DFT results

When Tb2Cu5Zn2 in Cmc21 (without spin polarization) is calculated with DFT-PBE, the shear modulus is 30 GPa and the Young's modulus is 82 GPa. We ran DFT-PBE on LaIr3 in R-3m and found that its shear modulus is 42 GPa and its Young's modulus is 117 GPa. We ran r2SCAN+rVV10 on NaMo2O4 in P21/m and found that its shear modulus is 51.7 GPa and its Young's modulus is 134 GPa. When Gd3B2N4 in Immm is calculated with DFT-r2SCAN, the shear modulus is 102 GPa and the Young's modulus is 254 GPa. When altaite (lead(II) telluride) is calculated with DFT-r2SCAN, the shear modulus is 26.3 GPa and the Young's modulus is 65 GPa. As measured, PbTe (Fm-3m) has a shear modulus of 21.1 GPa (300 K, from measured sound speeds, ultrasonic pulse-echo) and a Young's modulus of 56 GPa (cubic, 293 K, polycrystal average from single-crystal data). We ran DFT-r2SCAN on CoZn in Pm-3m and found that its shear modulus is 67.5 GPa and its Young's modulus is 170 GPa. We ran DFT-r2SCAN on HfAg2Cd in Fm-3m and found that its shear modulus is 33 GPa and its Young's modulus is 91 GPa. We ran DFT-PBE on Mo2OsB2 in P4/mbm and found that its shear modulus is 127 GPa and its Young's modulus is 338 GPa. When cubic GeTe in Fm-3m is calculated with r2SCAN+rVV10, the shear modulus is 48 GPa and the Young's modulus is 111 GPa. Experimentally, GeTe (R3m) has a shear modulus of 23.4 GPa (ultrasonic pulse-echo time of flight) and a Young's modulus of 50.9 GPa (resonant ultrasound spectroscopy at room temperature). We ran DFT-r2SCAN on GdAg2In in Fm-3m and found that its shear modulus is 25 GPa and its Young's modulus is 69 GPa. We ran r2SCAN+rVV10 on lithium cyanate (LiOCN) in Cm and found that its shear modulus is 18.5 GPa and its Young's modulus is 48.3 GPa. When UO3 in Pm-3m is calculated with r2SCAN+U, the shear modulus is 66.6 GPa and the Young's modulus is 176 GPa. We ran DFT-r2SCAN on EuZr2NbN4 in R-3m and found that its shear modulus is 141 GPa and its Young's modulus is 349 GPa. We ran r2SCAN+rVV10 on CsNaHfTe3 in C2/c and found that its shear modulus is 9 GPa and its Young's modulus is 23 GPa. When fluorite-type strontium dichloride in Fm-3m is calculated with DFT-r2SCAN, the shear modulus is 15 GPa and the Young's modulus is 40 GPa. Experiment gives SrCl2 (Fm-3m) a shear modulus of 16.1 GPa (fluorite). We ran DFT-r2SCAN on Mg2Ni3P in R-3m and found that its shear modulus is 79 GPa and its Young's modulus is 201 GPa. We ran DFT-r2SCAN on NbNiB2 in Pnma and found that its shear modulus is 181 GPa and its Young's modulus is 446 GPa. When orthorhombic molybdic oxide is calculated with r2SCAN+rVV10, the shear modulus is 49 GPa and the Young's modulus is 116 GPa. We ran r2SCAN+rVV10 on Tl2Pt3Se2S2 in P2/m and found that its shear modulus is 18.5 GPa and its Young's modulus is 50.7 GPa. When strontium digallide (SrGa2) in P6/mmm is calculated with DFT-r2SCAN, the shear modulus is 36 GPa and the Young's modulus is 87 GPa. We ran r2SCAN+rVV10 on CsBa4Au3Sb2 in R3m and found that its shear modulus is 15 GPa and its Young's modulus is 40 GPa. We ran DFT-r2SCAN on LaYNi2C4 in Amm2 and found that its shear modulus is 94 GPa and its Young's modulus is 234 GPa. When V3SiB4 in P-6m2 is calculated with DFT-r2SCAN, the shear modulus is 199.8 GPa and the Young's modulus is 474 GPa. When Ba3SrO4 in Pm-3m is calculated with DFT-r2SCAN, the shear modulus is 41 GPa and the Young's modulus is 105 GPa.